Simulation summary

Q: What does DFT (r2SCAN) give for an O atom (bonded to 4 In; 3.01 Å from the defect) at an O vacancy holding one H (charge -1; as H on metal; the missing O was bonded to 3 In; nearest metals In at 1.4 Å, In at 1.9 Å, In at 2.3 Å, In at 3.1 Å and In at 3.8 Å) in a-In2O3 (remark: such values missed their lab check; a learned potential made the glass; metals trap two of the electrons, and in HSE06 such forms are almost never as stable as charge +1)?
A: The quadrupole coupling C_Q of ¹⁷O is -1.05 MHz and the field-gradient asymmetry η is 0.50.

Q: What does PBEsol on r2SCAN+rVV10 geometries give for anatase TiO2:In,F (2 In replacing Ti, 2 F replacing O, 8-formula-unit cell) (most stable configuration found, cell and ions fully relaxed, P-421m symmetry, ideal anatase axes (a ≤ b)) (remark: not checked against measurements)?
A: The mean Born effective charge of O along a is -2.85 e, the mean Born effective charge of O along b is -2.85 e, the mean Born effective charge of O along c is -2.84 e, the mean Born effective charge of F along a is -2.14 e, the mean Born effective charge of F along b is -2.14 e and the mean Born effective charge of F along c is -1.01 e.

Task: estimate the r2SCAN + Boltzmann transport result for CsCl-type NiAl(110) with 6.5 N atoms/nm², randomly deposited and annealed (ensemble average over 2 supercells, each 93 Å² in surface area) (remark: this method missed its lab check on pure metals; some of the deposited atoms didn't stay).
Answer: diffuseness 1 - p of electron scattering (share of drift momentum lost, 0 if specular) 0.888, added resistivity times thickness per surface of a thick film (averaged over current directions) 12.30 μΩ cm nm, added resistivity times thickness per surface of a thick film (current along [001]) 9.20 μΩ cm nm and added resistivity times thickness per surface of a thick film (current along [1-10]) 15.40 μΩ cm nm

Task: estimate the r2SCAN-D4/SMD//B3LYP-D4 result for the aqueous oxidation of the Si-Si bond of Si(OSiH3)(SiH3)2-SiH3 (a cluster model of silicon under its native oxide) by H2O2 (3 further explicit waters, etchant at 1 mol/L, multistep oxidation) (remark: this method missed its lab check).
Answer: Gibbs energy of the reactant complex relative to the separated reactants (25 °C) 28.9 kJ/mol, Gibbs energy of the intermediate relative to the separated reactants (adduct, 25 °C) 72.2 kJ/mol, Gibbs energy of the second transition state relative to the separated reactants (Si-O forms, Si-Si breaks, O-O breaks and H transfer, 25 °C) 60.5 kJ/mol and Gibbs energy of the product complex relative to the separated reactants (25 °C) -478.3 kJ/mol

Q: What does DFT-PBEsol give for Mo (110) (No. 229) (no reconstruction) (remark: not checked against measurements)?
A: The work function is 4.66 eV.
When it is measured, the work function is 4.95 eV ((110) face).

Task: estimate the PBE0-D3(BJ)/SMD//B3LYP-D4 result for the aqueous cleavage of the Si-O bond of SiF3-OAs(OH)2 (a cluster model of arsenic-doped oxide) by F⁻ (3 further explicit waters, etchant at 1 mol/L, associative path) (remark: this method missed its lab check; the change with temperature is unreliable).
Answer: log10 of the Eyring rate per bond in s⁻¹ (80 °C, 1 mol/L of etchant) 7.2

Q: What does r2SCAN + spin-orbit coupling + Boltzmann transport with a constant mean free path give for AlB2-type YB2 (P6/mmm) (r2SCAN structure) (remark: the same calculation in r2SCAN missed its lab check; the mean Hall coefficient's sign depends on the scattering that is assumed)?
A: The ordinary weak-field Hall coefficient at 295 K (negative if electron-like) (field along a) is 0.947 ×10⁻¹⁰ m³/C, the ordinary weak-field Hall coefficient at 295 K (negative if electron-like) (field along c) is -0.523 ×10⁻¹⁰ m³/C and the ordinary weak-field Hall coefficient at 295 K (negative if electron-like) (averaged over directions) is 0.457 ×10⁻¹⁰ m³/C.

Task: estimate the transition-state theory on rev-vdW-DF2//r2SCAN+rVV10 result for the reaction [C4H10O3P]* + Mo(PhEt)2 → [C4H10O3P]Mo(PhEt)* + PhEt (Mo(PhEt)2 = bis(ethylbenzene)molybdenum) at a full inhibitor layer of butylphosphonic acid (bound by BuPO3H2 + OH* → PC4H10O3* + H2O; 3.4 per nm²), less one molecule per cell, on amorphous SiO2 with 4.1 OH per 100 Å² of surface (in-plane cell area 1.45 nm², pressure of the gas 10 Pa) (remark: not checked against measurements; no saddle was found; one patch of a glass that a learned potential made; the products lie above the transition state; the slab has a lower form; with estimated vibrations).
Answer: log10 of the net rate per site in s⁻¹, ignoring competing reactions (150 °C) -28.9, log10 of the net rate per site in s⁻¹, ignoring competing reactions (250 °C) -23.1 and log10 of the net rate per site in s⁻¹, ignoring competing reactions (350 °C) -19.2

Task: estimate the PBEsol on HSE06 geometries result for a Sb substitutional on Ga in alpha-GaN (charge +1, spin 1/2, about C3v symmetry, nucleus: Ga with 4 N at 1.92 to 1.97 Å, 3.88 Å from the atom with the most spin, mean of 6 alike) (remark: the isotropic part lacks core polarization).
Answer: isotropic ⁶⁹Ga hyperfine coupling a 1.24 MHz and axial ⁶⁹Ga hyperfine coupling b (A∥ = a + 2b) 0.47 MHz

Task: estimate the LAK on r2SCAN geometries result for an O atom (bonded to 1 In, 1 Ga and 1 Zn; 3.15 Å from the defect) at interstitial H (charge -1; as H on metal; nearest metals Ga at 1.6 Å, Zn at 1.8 Å, Ga at 3.0 Å, Zn at 3.2 Å and Ga at 3.3 Å) in a-InGaZnO4 at a low density of 5.24 g/cm³ (remark: such values missed their lab check; a learned potential made the glass; usually not the lowest form at this charge).
Answer: quadrupole coupling C_Q of ¹⁷O -4.24 MHz

Q: What does transition-state theory with Eckart tunneling on PW6B95-D3(BJ)//ωB97X-D3(BJ) give for the gas-phase reaction CH3CH2SH + Si(NH2)(OSiH3)3 → NH3 + Si(OSiH3)3(SCH2CH3) (second reactant: a molecular model of an amino group on oxide; surface modeled: silicon oxynitride) (remark: not checked against measurements)?
A: The log10 of the rate constant in cm³ molecule⁻¹ s⁻¹ (100 °C, high-pressure limit) is -30.9, the log10 of the rate constant in cm³ molecule⁻¹ s⁻¹ (200 °C, high-pressure limit) is -28.0, the log10 of the rate constant in cm³ molecule⁻¹ s⁻¹ (300 °C, high-pressure limit) is -26.1 and the log10 of the rate constant in cm³ molecule⁻¹ s⁻¹ (400 °C, high-pressure limit) is -24.8.

Task: estimate the PBEsol on HSE06 geometries result for a C substitutional on O in α-Al2O3 (No. 167) (charge -1, spin 1/2, about C2 symmetry, nucleus: Al with 6 O at 1.86 to 1.96 Å, 4.67 Å from the atom with the most spin, mean of 2 alike).
Answer: quadrupole coupling eQVzz/h of ²⁷Al 1.58 MHz and net spin on the atom (in its Voronoi cell) 0.004 electrons

Q: What does DFT (LDA) give for Hf0.5Zr0.5O2:Ce (6.25 cat%) in the monoclinic P21/c phase (on a (001) polar-phase template at +2% epitaxial strain, in its own energetically favored orientation, one Hf15Zr15Ce2O64 quasirandom configuration) (remark: not checked against measurements)?
A: The mean static permittivity (at fixed strain) is 19.1, the static permittivity normal to the film (at fixed strain, with its long axis in the film's plane and its twofold axis in the film's plane) is 21.8, the mean optical permittivity is 5.26, the lowest principal static permittivity (at fixed strain) is 16.3, the middle principal static permittivity (at fixed strain) is 19.4 and the highest principal static permittivity (at fixed strain) is 21.8.

Q: What does hybrid DFT (HSE06) give for O-for-N substitution in the TiN(001)/a-HfO2/TiN(001) stack (interface 1, first electrode layer from the oxide, 5 titanium neighbours, N = 8.6×10¹³ cm⁻²) (remark: one site in one model)?
A: The Bader charge of the O atom is -1.43 e.

Q: What does r2SCAN+rVV10 give for an inhibitor layer of 3-hexyne (bound by hexyne → C6H9* + H*) on bare C54-TiSi2(001) (1.57 nm² cell) (remark: this method missed its lab check on layers' densities and losses; the slab has a lower form)?
A: The reaction energy per added molecule (from 0 to 0.6 per nm²) is -2.65 eV, the reaction energy per added molecule (from 0.6 to 1.3 per nm²) is -2.40 eV, the reaction energy per added molecule (from 1.3 to 1.9 per nm²) is -2.23 eV, the reaction energy per added molecule (from 1.9 to 2.6 per nm²) is -2.23 eV and the reaction energy per added molecule (from 2.6 to 3.2 per nm²) is -0.39 eV.

Q: What does hybrid DFT (HSE06) give for diffusion of the As interstitial or interstitialcy along the Σ5 (001) twist grain boundary in diamond-cubic Si (charge 0) (remark: not checked against measurements)?
A: The migration barrier (along [310]) is 2.04 eV, the migration barrier (along [-130]) is 2.17 eV, the migration barrier in the easiest direction minus the bulk's is 1.86 eV and the migration barrier in the easiest direction minus the bulk's, plus the segregation energy is -0.26 eV.

Q: What does rev-vdW-DF2 give for the dissociation of adsorbed IrO3 into adsorbed IrO2 and O on Ir(211)?
A: The Ir-O distance in the transition state (breaking bond) is 2.78 Å, the magnitude of the transition state's imaginary frequency (rigid slab) is 90 cm-1, the net Bader charge on the adsorbate in the transition state is -1.31 e and the zero-point correction to the forward barrier is -0.02 eV.

Task: estimate the DFT-PBEsol result for the band of the bend of OH bonded to Hf (mixed with the torsion of OH bonded to Hf; 2 modes per cell) at the reacting site before the step Mo(CO)6 → Mo(CO)5* + CO on HfO2(-111) (monoclinic, hydroxylated, terminal OH 2.3/nm², bridging OH 2.3/nm²) (slab model with a cell area of 1.3 nm²) (remark: not checked against measurements; less sure, as it couples to atoms that were held).
Answer: infrared intensity (per cell, field normal to the surface) 42 km/mol

Task: estimate the ωB97X-D3(BJ) result for gaseous GaCl2(OCH2CF3)⁻ (doublet, anion of: dichloro(2,2,2-trifluoroethoxo)gallium).
Answer: zero-point energy 1.338 eV

Task: estimate the r2SCAN molecular dynamics result for the recoil ejection of CuCl from the surface of Cl-modified Cu(111) (1.5 Cl nm⁻² added to the bare surface) (kick along the outward normal to the group CuCl as a whole with ligands that it shared with its neighbours, which has 9 Cu-Cu and 2 Cl-Cu bonds to the surface and whose Cu lies 1.84 Å below the highest atom, 0.66 nm² cell at 0 K, one trajectory after a recoil of 4.85 eV).
Answer: rise of the CuCl (at 199.4 fs) 3.52 Å

Q: What does PBE0-D3(BJ) on r2SCAN+rVV10 geometries give for the reaction Hf-O + NH3 → Hf-NH2 + H-O of one molecule with one Hf-O bond in HfSiO4 (amorphous) (one representative bond, d(Hf–O) = 2.16 Å, forming ∠Hf–O–Hf = 90° and 147°, attacked Hf bound to 7 O, leaving O to 3 Hf) (remark: a learned potential made the glass; the attacked bond doesn't fully break)?
A: The computed gap of the cell at Γ (at the transition state) is 6.06 eV and the computed gap of the cell at Γ (in the product) is 6.73 eV.

Task: estimate the DFT (r2SCAN) result for one added water molecule (whole or as two hydroxyls) in amorphous Ga-Zn oxide (Ga:Zn = 1:1) (at a site beside a void where it rests at charge 0 as two hydroxyls, with O bonded to Ga at 1.88 Å, Ga at 1.98 Å, and O bonded to Ga at 2.00 Å, Ga at 2.14 Å, Ga at 2.20 Å) (remark: a learned potential made the glass; not checked against measurements, and a related check on crystals missed; one site in one model).
Answer: energy as two hydroxyls less that as the whole molecule -0.17 eV

Task: estimate the B2GP-PLYP-D3(BJ)//ωB97X-D3(BJ) result for the gas-phase dissociation guan → (CH3)2CHNCNCH(CH3)2 + NMe2 (parent molecule: the neutral radical of the N,N'-diisopropyl-2-dimethylamidoguanidinato ligand) (remark: not checked against measurements).
Answer: bond dissociation energy at 0 K 0.56 eV

Task: estimate the DFT (r2SCAN) result for the Si-terminated fluorite CoSi2(111) / 3.3 O atoms per nm² / Si-terminated fluorite CoSi2(111) junction (listed from the bottom up, close-packed rows parallel, the two leads aligned) (remark: an idealized interface; a lower structure may exist).
Answer: mean Bader charge of the interlayer's O atoms -1.68 e, shortest O-Si distance 1.64 Å and shortest O-Co distance 1.99 Å